hexagonal La2O3 (P-3m1) by PBE+D3(BJ) => calculated energy band gap 3.9 eV [measured: band gap = 5.8 eV (hexagonal)]
Al$_2$NP (P3m1) by PBE => volume per atom 15 Å3/atom
rock-salt RbCl, -1.5% (001) biaxial strain by PBEsol => lowest q = 0 optical phonon frequency ν$_{opt}$ (minus sign if imaginary) 107.7 cm⁻¹, mean high-frequency relative permittivity 2.424 [measured: unstrained RbCl (rock-salt, Fm-3m): electronic permittivity = 2.19 (square of optical refractive index)]
ZrCoP (F$\bar{4}$3m) by WC => volume per atom 15 Å3/atom
SnGeSe$_2$ (R$\bar{3}$m) by PBEsol (remark: without LO-TO splitting) => top zone-centre optical mode 157 cm⁻¹
Sr$_2$TiSnO$_6$ (I4/m) by HSE03 => calculated smallest direct gap 4.173 eV
Ni$_2$GeSi (Pmn2$_1$) by PET-OMat-S (machine-learned potential) => volume per atom 13 Å3/atom
Li$_2$GeO$_3$ (Cmc2$_1$), -0.8% (001) biaxial strain by HSE06@PBE => calculated energy band gap 5.6 eV [measured: unstrained Li2GeO3 (Cmc21): optical gap = 6.0 eV]
PbZrO$_3$ (P4mm), -2.25% (001) biaxial strain by PBE => strain energy 7.711 meV/atom, mean in-plane normal stress in the tension-positive convention -3.204 GPa
GaAlS3 (Cm) by PBEsol => conduction-band effective mass 0.58 mₑ
GeTi$_3$O$_8$ (P312), uniaxial strain ε = -4.5% along [0001] by r2SCAN => strain energy 10.52 meV/atom, σ$_{uniaxial}$ (tensile > 0) -3.143 GPa
Cd3Zn3STe5 (P3m1) by Stillinger-Weber (force field) => Voigt–Reuss–Hill shear modulus 21.94 GPa, Young's modulus (Voigt–Reuss–Hill average) 57.35 GPa, elastic tensor component C$_{11}$ 81.69 GPa, elastic tensor component C$_{12}$ 35.64 GPa, elastic tensor component C$_{13}$ 32.17 GPa, elastic tensor component C$_{33}$ 82.14 GPa
CdSb (Pbca), -3% (010) biaxial strain by PET-OMAD-S (machine-learned potential) => volume per atom 27 Å3/atom [measured: unstrained CdSb (Pbca): volume = 28.46 Å³/atom (diffraction)]
KLaTi$_2$O$_6$ (P4/mmm) by PBE0 (remark: doubtful: it includes the strain energy of another functional's geometry) => energy difference ΔE with respect to the Amm2 ordered configuration 25.05 meV/atom
Na$_2$O (Pn$\bar{3}$m) by MACE-MPA-0 (machine-learned potential) => lowest q = 0 optical phonon frequency ν$_{opt}$ (minus sign if imaginary) -99.85 cm⁻¹
CaB$_2$PtO$_6$ (R$\bar{3}$), under biaxial strain of +1.5% in the (10$\bar{1}$0) plane, other dimensions fixed by PBE => ⟨d$_{NN}$⟩ 1.557 Å, d$_{min}$(Ca–first shell) 2.410 Å, longest Ca–neighbour distance in the first coordination sphere 2.430 Å
MnFe$_2$Co (P3m1) by PBEsol => electronic DOS in a window of about ±0.2 eV centered on the Fermi energy 1.314 states/eV per atom, Fermi-surface average of v$_F$ 2.671 10⁵ m/s, spin polarization near E$_F$ 5.12 %, max. atomic spin moment m$_s$ 1.244 μ_B
CuAu-type NiPt, in the ferromagnetic phase by r2SCAN => electronic DOS in a window of about ±0.4 eV centered on the Fermi energy 1.032 states/eV per atom, spin polarization near E$_F$ -59.47 %, max. atomic spin moment m$_s$ 0.926 μ_B [measured: Ni0.5Pt0.5 (alloy, Fm-3m): ordered moment = 0.28 μB (for Ni, magnetic diffuse neutron scattering)]
Tl$_2$ClI, 2D sheet, both in-plane lattice constants changed by +6% by PET-OMAD-S (machine-learned potential) => lowest q = 0 optical phonon frequency ν$_{opt}$ (minus sign if imaginary) -57.00 cm⁻¹
Ruddlesden–Popper KLaTiO$_4$, -1% (001) biaxial strain by PBEsol => strain energy 1.618 meV/atom, mean in-plane normal stress in the tension-positive convention -1.728 GPa
Sc$_2$YAl$_2$N$_5$ (C2/m) by PBE => harmonic mean of the directional hole effective masses 0.423 mₑ
scheelite-type YVO$_4$ by GW (G₀W₀@PBEsol) => calculated energy band gap 4.8 eV [measured: YVO4 (I41/amd): band gap = 3.7 eV (phosphor host, Eu activated)]
AlGaN$_2$ (P4/mmm), uniaxial strain ε = +1% along [110] by PBEsol => lowest q = 0 optical phonon frequency ν$_{opt}$ (minus sign if imaginary) 208.7 cm⁻¹, mean high-frequency relative permittivity 6.528 [measured: Al0.5Ga0.5N (alloy, P63mc): electronic permittivity = 4.4 (film, in the basal plane, infrared ellipsometry)]
VSi4C5 (Imm2) by MACE-MPA-0 (machine-learned potential) => lowest q = 0 optical phonon frequency ν$_{opt}$ (minus sign if imaginary) 161.3 cm⁻¹
W$_3$GeSi$_5$ (Imm2), -0.8% (001) biaxial strain by PET-MAD-S 1.6 (machine-learned potential) => volume per atom 13 Å3/atom
BiTe (R-3m), +1% biaxial strain in the (0001) plane by r2SCAN => electronic DOS in a window of about ±0.2 eV centered on the Fermi energy 0.637 states/eV per atom
hcp Al (P6$_3$/mmc) by PBEsol => unit-cell edge length a 2.826 Å, lattice parameter c 4.727 Å, crystallographic density D$_x$ 2.740 g/cc, ⟨d$_{NN}$⟩ 2.826 Å, d$_{min}$(Al–first shell) 2.826 Å, longest Al–neighbour distance in the first coordination sphere 2.872 Å [measured: Al (cubic, Fm-3m): density = 2.7 g/cm³ (293 K)]
Pb$_2$Sn$_4$SSe$_5$ (Cm), uniaxial strain ε = -0.5% along [001] by r2SCAN => longest S–neighbour distance in the first coordination sphere 3.205 Å, mean lateral strain ε$_{lat}$ 0.112 %
WPtPd (Imm2), -2.4% (001) biaxial strain by PBEsol => longest W–neighbour distance in the first coordination sphere 2.825 Å, strain along the (001) plane normal 1.908 %
Ba$_4$PbTi$_5$O$_{15}$ (P4/mmm), uniaxial strain ε = -1% along [110] by PBE => strain energy 1.178 meV/atom, σ$_{uniaxial}$ (tensile > 0) -2.695 GPa
In$_5$AlP$_6$ (Cm), uniaxial strain ε = +1.5% along [001] by r2SCAN+D3(BJ) => conduction-band effective mass 0.10 mₑ
Rb2SrSnIBr5 (Pmmm), at 1 GPa by SCAN => calculated smallest direct gap 1.208 eV